Task: estimate the M08-HX result for HfGeO4 (space group I-4m2).
Answer: computed E<sub>g</sub> 8.47 eV

Task: estimate the HSE06+D3 result for monoclinic NbSCl<sub>2</sub> (space group C2).
Answer: computed E<sub>g</sub> 1.78 eV

Q: What does DFT-PBEsol give for trigonal PbMg<sub>2</sub>Cl<sub>6</sub> (space group P-31m) (+3% biaxial strain parallel to (0001))?
A: The computed E<sub>g</sub> is 4.01 eV.

Q: What does HSE06+D3(BJ) give for MgZn5O6 (space group C222) (+0.8% biaxial strain in the (010) plane)?
A: The computed E<sub>g</sub> is 2.76 eV.

Q: What does DFT (LDA) give for a two-dimensional crystal of Sn<sub>2</sub>HfS<sub>6</sub>?
A: The computed E<sub>g</sub> is 0.88 eV.

Q: What does N12 give for rhombohedral NbTi<sub>3</sub>C<sub>2</sub>N<sub>2</sub> (space group R-3m)?
A: The computed E<sub>g</sub> is 0.00 eV.

Q: What does DFT-PBEsol give for cubic Mn<sub>3</sub>MoSe<sub>4</sub> (space group P-43m) (remark: doubtful)?
A: The computed E<sub>g</sub> is 0.00 eV.

Q: What does hybrid DFT (HSE06) give for trigonal Al<sub>2</sub>Cu<sub>3</sub>RhNb<sub>2</sub> (space group P3m1)?
A: The computed E<sub>g</sub> is 0.00 eV.

Q: What does AM05 give for orthorhombic TiBaSb<sub>2</sub> (space group Cmcm)?
A: The computed E<sub>g</sub> is 0.00 eV.

Q: What does r2SCAN+SOC give for hexagonal ordered Ta<sub>0.5</sub>Nb<sub>0.5</sub>Pd<sub>3</sub> (space group P-6m2)?
A: The computed E<sub>g</sub> is 0.00 eV.

Task: estimate the hybrid DFT (HSE06) result for tetragonal PdCaCl<sub>4</sub> (space group I4/mcm) (lattice parameters set to CaCuCl<sub>4</sub> values).
Answer: computed E<sub>g</sub> 2.37 eV

Task: estimate the HSE06+D3 result for C10H6O2 (space group P-1).
Answer: computed E<sub>g</sub> 3.83 eV

Q: What does DFT-PBEsol give for orthorhombic LiAu<sub>9</sub> (space group Pmmm)?
A: The computed E<sub>g</sub> is 0.00 eV.

Q: What does PBEsol+SOC give for trigonal In<sub>2</sub>Ni<sub>3</sub> (space group P-3m1) (lattice parameters set to Au<sub>3</sub>In<sub>2</sub> values)?
A: The computed E<sub>g</sub> is 0.00 eV.

Task: estimate the DD-RSH-CAM result for alpha-nitrogen (space group Pa-3) (-1.2% strain applied along the [110] axis).
Answer: computed E<sub>g</sub> 14.95 eV
In the lab, N2 (Pa-3) shows an optical gap of 8.5 eV (film, 6 K, VUV absorption).

Q: What does r2SCAN+SOC give for monoclinic ordered Cu<sub>2</sub>Si<sub>0.5</sub>Ge<sub>0.5</sub>Te<sub>3</sub> (space group Cm) (-2.4% biaxial strain parallel to (100), zero out-of-plane strain)?
A: The computed E<sub>g</sub> is 0.00 eV.

Q: What does hybrid DFT (HSE06) give for trigonal AlSiSb (space group P3m1)?
A: The computed E<sub>g</sub> is 0.60 eV.

Task: estimate the GLLB-SC result for monoclinic SbAs<sub>5</sub>S<sub>3</sub>Se<sub>6</sub> (space group Cm).
Answer: computed E<sub>g</sub> 1.02 eV

Q: What does hybrid DFT (HSE06) give for monoclinic TaLaBa<sub>2</sub>O<sub>6</sub> (space group P2<sub>1</sub>/c)?
A: The computed E<sub>g</sub> is 5.10 eV.

Q: What does hybrid DFT (HSE06) give for tetragonal Tl<sub>2</sub>AsBi (space group I-42d)?
A: The computed E<sub>g</sub> is 0.00 eV.

Task: estimate the HSE12s result for monoclinic Cu<sub>10</sub>Pd<sub>4</sub>CoFe (space group C2/m) (lattice parameters set to FeCoPd<sub>4</sub>Ni<sub>10</sub> values).
Answer: computed E<sub>g</sub> 0.00 eV

Task: estimate the DFT-PBEsol result for Cr3Si-type PtV<sub>3</sub> (+2% biaxial strain parallel to (001), zero out-of-plane strain).
Answer: computed E<sub>g</sub> 0.00 eV
Measurements on unstrained PtV3 (A15, Pm-3n) find a band gap of 0 eV (a metal, no gap).

Task: estimate the HSE12 result for orthorhombic potassium trisulfide (space group Cmc2<sub>1</sub>) (+0.8% strain applied along the [100] axis).
Answer: computed E<sub>g</sub> 2.77 eV

Q: What does DFT (r2SCAN) give for KGaGeO4 (space group I-4)?
A: The computed E<sub>g</sub> is 2.70 eV.

Q: What does hybrid DFT (HSE06) give for tetragonal Al<sub>3</sub>Au<sub>4</sub>La (space group P4/mmm)?
A: The computed E<sub>g</sub> is 0.00 eV.

Task: estimate the hybrid DFT (HSE06) result for tetragonal silver thiophosphate (space group I-42m).
Answer: computed E<sub>g</sub> 2.21 eV
Measurements on Ag3PS4 (Pmn21) find a band gap of 2.43 eV (powder, diffuse reflectance).

Task: estimate the hybrid DFT (HSE06) result for LiNbO3-type magnesium titanate (+2% biaxial strain parallel to (0001), zero out-of-plane strain).
Answer: computed E<sub>g</sub> 5.14 eV
Experimentally, unstrained MgTiO3 (R-3) has a band gap of 3.7 eV (298 K).

Task: estimate the hybrid DFT (HSE06) result for Sc2Ni9Ga (space group P4/mmm) (-1.2% biaxial strain in the (001) plane).
Answer: computed E<sub>g</sub> 0.00 eV

Q: What does SCAN give for trigonal BeNa<sub>2</sub>GeAs<sub>2</sub> (space group P3m1)?
A: The computed E<sub>g</sub> is 1.32 eV.

Q: What does GW (G0W0@PBE) give for TeI (space group P-1)?
A: The computed E<sub>g</sub> is 1.39 eV.
Measurements on TeI (α, P-1) find an optical gap of 1.32 eV (single crystal, 300 K, allowed transition, optical absorption).

Q: What does DD-RSH-CAM give for triclinic C<sub>4</sub>H<sub>5</sub>NO<sub>4</sub>S (space group P-1)?
A: The computed E<sub>g</sub> is 6.86 eV.

Q: What does hybrid DFT (HSE06) give for A15 PtNb<sub>3</sub> (space group Pm-3n)?
A: The computed E<sub>g</sub> is 0.00 eV.
As measured, PtNb3 (Pm-3n) has a band gap of 0 eV (A15, a metal, no gap).